Calculated properties

PtO2 in P63mc, -1% biaxial strain in the (0001) plane
functional: r2SCAN+D3(BJ)
remark: doubtful
lattice thermal conductivity along the c axis at 300 K: 3.660 W/(m K)

InBN$_{2}$ in P-4m2
functional: PBEsol
remark: doubtful: two programs disagree under PBEsol
lattice thermal conductivity along the c axis at 300 K: 32.89 W/(m K)

LaBN$_{2}$ in R-3m
functional: r2SCAN
remark: doubtful: two programs disagree under PBEsol
lattice thermal conductivity along the c axis at 300 K: 19.25 W/(m K)

Cd3ZnSe3Te in P3m1
functional: r2SCAN
remark: doubtful
lattice thermal conductivity along the c axis at 300 K: 5.766 W/(m K)

AlB$_{2}$N$_{2}$P in I-4m2, at a pressure of 20 GPa
functional: PBEsol
remark: doubtful: two programs disagree under PBEsol
lattice thermal conductivity along the c axis at 300 K: 140.1 W/(m K)

TiSi5C6 in P3m1
functional: r2SCAN
remark: doubtful: two programs disagree under PBEsol
lattice thermal conductivity along the c axis at 300 K: 41.72 W/(m K)

ZnCd$_{2}$MgS$_{4}$ in P3m1
functional: PBEsol
remark: doubtful
lattice thermal conductivity along the c axis at 300 K: 5.932 W/(m K)

InSc$_{4}$GaN$_{6}$ in P3m1
functional: r2SCAN
remark: doubtful
lattice thermal conductivity along the c axis at 300 K: 5.173 W/(m K)

2H-WSe$_{2}$ in P6$_{3}$/mmc
functional: r2SCAN+D3(BJ)
remark: doubtful
lattice thermal conductivity along the c axis at 300 K: 3.044 W/(m K)
measured: thermal conductivity 2.45 W/(m K) (along c, 295 K, time-domain thermoreflectance)

3R-MoS2 in R3m
functional: rev-vdW-DF2
remark: doubtful: two programs disagree under rev-vdW-DF2
lattice thermal conductivity along the c axis at 300 K: 3.325 W/(m K)
measured: MoS2 (P63/mmc): thermal conductivity 3.5 W/(m K) (along c, 295 K, picosecond transient thermoreflectance)

In$_{5}$As$_{3}$Sb$_{2}$ in R3m
functional: PBEsol
remark: doubtful
lattice thermal conductivity along the c axis at 300 K: 8.269 W/(m K)

Zn$_{3}$HgTe$_{4}$ in R3m
functional: PBEsol
remark: doubtful
lattice thermal conductivity along the c axis at 300 K: 1.524 W/(m K)

Mg$_{2}$NBr in R-3m
functional: PBEsol
remark: doubtful: two programs disagree under PBEsol
lattice thermal conductivity along the c axis at 300 K: 4.149 W/(m K)

GeSi5 in I-4m2, at 2 GPa
functional: PBEsol
remark: doubtful: two programs disagree under PBEsol
lattice thermal conductivity along the c axis at 300 K: 45.90 W/(m K)

SnHgCuAgS$_{4}$ in I-4
functional: PBEsol
remark: doubtful
lattice thermal conductivity along the c axis at 300 K: 1.178 W/(m K)

ZnGeN$_{2}$ in R-3m
functional: r2SCAN
remark: doubtful
lattice thermal conductivity along the c axis at 300 K: 4.384 W/(m K)